Task: estimate the WC result for CaNbVO$_{6}$ [Cm] (remark: doubtful: it includes the strain energy of another functional's geometry).
Answer: E$_{f}$ -2.76 eV atom⁻¹

Q: What does r2SCAN give for SrNb$_{2}$O$_{6}$ [C2/m]?
A: The lowest zone-center optical phonon frequency (negative if imaginary) is 111.1 1/cm, the average κ$_{L}$ at 300 K is 6.059 W m-1 K-1 and the mean κ$_{lat}$ of the monoisotopic crystal at T = 300 K is 6.069 W m-1 K-1.

Task: estimate the LDA result for CaMg$_{3}$Ta$_{2}$N$_{6}$ [P1] (fixed CaMg$_{3}$As$_{2}$N$_{6}$ cell).
Answer: calculated minimum direct energy gap 3.016 eV

Q: What does MVS give for MnFe$_{2}$Si [Fm$\bar{3}$m] (-0.8% biaxial strain parallel to (110))?
A: The electronic density of states near the Fermi level (within about 0.2 eV) is 0.922 states/eV per atom, the avg. Fermi velocity v$_{F}$ is 3.178 10⁵ m/s, the spin polarisation in the vicinity of the Fermi level is -36.87 % and the maximum atom-resolved spin moment is 2.590 μB.

Q: What does PBEsol give for BaCu$_{2}$HfTe$_{4}$ [I222]?
A: The m$_{h}$* (harmonic average over directions) is 0.408 m₀.

Q: What does PBEsol give for SbRh$_{3}$ [Pm$\bar{3}$m] (+2.4% biaxial strain in (001), no Poisson relaxation)?
A: The electronic density of states near the Fermi level (within about 0.2 eV) is 0.640 states/eV per atom, the avg. Fermi velocity v$_{F}$ is 3.062 10⁵ m/s, the energy difference ΔE with respect to the unstrained lattice is 25.50 meV atom⁻¹ and the ⟨σ$_{∥}$⟩ (tension positive) is 11.02 GPa.

Q: What does LDA give for CuAlS$_{2}$ [P6$_{3}$/mmc]?
A: The calculated bandgap is 2.07 eV.
Measurements on CuAlS2 (I-42d) find a band gap of 3.5 eV (optical absorption and thermoreflectance).

Q: What does PBEsol give for MgZr$_{2}$Rh [P4mm]?
A: The lowest zone-center optical phonon frequency (negative if imaginary) is 128.1 1/cm, the ρ$_{ab}$ (phonon-limited, 300 K) is 16.82 μΩ-cm, the phonon-limited electrical resistivity ρ$_{c}$ at 300 K is 22.69 μΩ-cm, the electron-phonon interaction constant lambda is 0.219 and the electron mean free path (EMFP) at 300 K is 12.21 nm.

Task: estimate the r2SCAN result for Y$_{6}$AlSnC$_{2}$ [Fm$\bar{3}$m].
Answer: E$_{f}$ -0.72 eV atom⁻¹

Q: What does rVV10 give for Ti$_{4}$S$_{5}$Te$_{3}$ [P3m1]?
A: The electronic density of states near the Fermi level (within about 0.4 eV) is 0.558 states/eV per atom.

Q: What does AM05 give for InAlN$_{2}$ [I$\bar{4}$2d] (ε_[001] = -1.5%, uniaxial)?
A: The energy difference ΔE with respect to the unstrained lattice is 1.090 meV atom⁻¹ and the uniaxial stress (tension positive) is -1.706 GPa.

Task: estimate the GW (G0W0@r2SCAN) result for HfZr$_{2}$TiO$_{8}$ [P$\bar{4}$2m] (-1% biaxial strain parallel to (100)).
Answer: calculated minimum direct energy gap 5.397 eV

Task: estimate the WC result for ZnTl2 [I4/mcm].
Answer: electronic density of states near the Fermi level (within about 0.2 eV) 0.435 states/eV per atom

Q: What does PBEsol give for La$_{2}$YO$_{3}$ [P$\bar{3}$m1] (+2.4% biaxial strain in (0001), no Poisson relaxation)?
A: The lowest zone-center optical phonon frequency (negative if imaginary) is 101.1 1/cm.

Task: estimate the PET-OMat-S (machine-learned potential) result for Ti$_{3}$In$_{2}$ [R$\bar{3}$m].
Answer: C$_{44}$ 49.48 GPa, isotropic Poisson ratio (VRH) 0.338, isotropic aggregate V$_{P}$ 4.669 km/s, transverse acoustic velocity v$_{T}$ in polycrystalline form 2.310 km/s and Θ$_{D}$ (elastic) 288.7 K

Q: What does PBEsol give for Rh$_{3}$In$_{4}$ [Cmmm]?
A: The calculated bandgap is 0.00 eV.

Task: estimate the r2SCAN result for CaMgAg$_{4}$ [F$\bar{4}$3m].
Answer: cell length a 7.898 angstrom, density ρ 6.686 g cm⁻³ and average nearest-neighbour interatomic distance 2.947 angstrom

Task: estimate the PBEsol result for SrMgAuAg [R3m].
Answer: volume 24.7 Å3/atom

Task: estimate the PET-OMat-S (machine-learned potential) result for KCl [P63/mmc].
Answer: lowest zone-center optical phonon frequency (negative if imaginary) 58.24 1/cm

Q: What does OFR2 give for Ti$_{3}$W [Amm2]?
A: The volume is 16.4 Å3/atom.

Task: estimate the r2SCAN+rVV10 result for Zr$_{6}$Ti$_{4}$MgAg [I4/mmm].
Answer: calculated bandgap 0.00 eV

Task: estimate the r2SCAN result for HfNbC [R3m].
Answer: ab-plane ρ × λ 12.48 10⁻¹⁶ Ω m² and ρ$_{0}$ × λ (∥ c) 8.375 10⁻¹⁶ Ω m²

Task: estimate the r2SCAN result for Ca$_{2}$CdZn$_{3}$Te$_{6}$ [P3m1].
Answer: density ρ 4.675 g cm⁻³, average nearest-neighbour interatomic distance 2.764 angstrom, cell length a 4.514 angstrom, c lattice constant 23.24 angstrom and mean distance between the calcium site and the 4 closest atoms 2.996 angstrom

Task: estimate the PET-OMat-S (machine-learned potential) result for SrCoAl6 [P4/mmm].
Answer: lowest zone-center optical phonon frequency (negative if imaginary) 77.84 1/cm

Q: What does EAM (force field) give for NiAgCu$_{2}$ [P2/m]?
A: The volume is 13.3 Å3/atom.

Task: estimate the HSE06+BSE result for Cs$_{3}$KAuI$_{2}$Cl [Pm].
Answer: binding energy of the first direct exciton 1.459 eV

Q: What does SevenNet-0 (machine-learned potential) give for CsCdHgGaSe$_{4}$ [C2]?
A: The ω$_{max}$(Γ) of the simulation cell is 221.9 1/cm.

Task: estimate the PBEsol result for Ag2Cu [P4/mmm].
Answer: electron-phonon resistivity at 300 K 2.3 μΩ-cm

Q: What does r2SCAN give for FrAgF5 [C2/m]?
A: The E$_{f}$ is -1.68 eV atom⁻¹.

Q: What does r2SCAN+SOC give for Hf$_{4}$RhZn [P4/mmm] (+3% biaxial strain in (001), no Poisson relaxation)?
A: The electronic density of states near the Fermi level (within about 0.2 eV) is 0.567 states/eV per atom, the energy difference ΔE with respect to the unstrained lattice is 31.87 meV atom⁻¹ and the ⟨σ$_{∥}$⟩ (tension positive) is 8.390 GPa.

Task: estimate the r2SCAN result for PbCd$_{2}$SSe$_{2}$ [P$\bar{3}$m1] (fixed PbSn$_{2}$SSe$_{2}$ cell).
Answer: calculated bandgap 0.68 eV

Q: What does PET-OMat-S (machine-learned potential) give for HgCu$_{4}$ [I4/m] (ε_[110] = +2%, uniaxial)?
A: The volume is 13.8 Å3/atom.